Calculated properties

## lithium zinc nitride (F4̄3m)
r2SCAN0 results
E_f: -0.41 eV per atom
expt.: formation enthalpy = -137 kJ/mol (powder, high-temperature oxide melt drop solution calorimetry)

## Ce2O3 (P-3m1)
vdW-DF-cx results
E_f: -3.38 eV per atom
expt.: formation enthalpy = -1796.2 kJ/mol (298 K)

## nickel orthotellurate (R3)
r2SCAN+rVV10, corrected for spin-orbit coupling results
E_f: -1.22 eV per atom
expt.: formation enthalpy = -1265 kJ/mol (powder, 298 K, transpiration vapour pressure)

## rhenium trichloride (R3̄m)
PBE0 results
remark: it relaxed far from the starting structure
E_f: -0.77 eV per atom
expt.: formation enthalpy = -263.6 kJ/mol (hexagonal, 298 K)

## Pb₄B₂O₁₀S (P2₁/c)
r2SCAN+rVV10, corrected for spin-orbit coupling results
E_f: -1.76 eV per atom

## BiPdGd (F4̄3m)
RPBE results
E_f: -0.92 eV per atom

## B2 FeTi
r2SCAN+D3 results
E_f: -0.26 eV per atom
expt.: formation enthalpy = -45 kJ/mol (at 298 K, by solution calorimetry)

## EuIrGe3 (I4mm)
r2SCAN+D3 results
E_f: -0.66 eV per atom

## PtLa (Cmcm)
revPBE results
E_f: -1.18 eV per atom
expt.: formation enthalpy = -199 kJ/mol (298 K, high temperature calorimetry)

## strontium magnesium fluoride (P2₁)
r2SCANh results
E_f: -4.06 eV per atom

## Os2Si3 (Pbcn)
HSE06, corrected for spin-orbit coupling results
E_f: -0.54 eV per atom
expt.: formation enthalpy = -49.5 kcal/mol (298 K)

## ZnTmCsTe₃ (Cmcm)
DFT (PBE) results
E_f: -1.09 eV per atom

## cubic lanthanum dihydride
AM05 results
E_f: -0.61 eV per atom
expt.: formation enthalpy = -48.3 kcal/mol (298 K)

## lacunar spinel V₄AlS₈ (F4̄3m)
PBE+D3 results
E_f: -1.04 eV per atom

## aluminum iodide (P2₁/c)
DFT (PBEsol) results
E_f: -0.61 eV per atom
expt.: formation enthalpy = -75 kcal/mol (298 K)

## bismuth telluroiodide (P3m1)
r2SCAN+rVV10, corrected for spin-orbit coupling results
E_f: -0.34 eV per atom
expt.: formation enthalpy = -82.58 kJ/mol (298 K, EMF data of Aliev and Babanly 2008)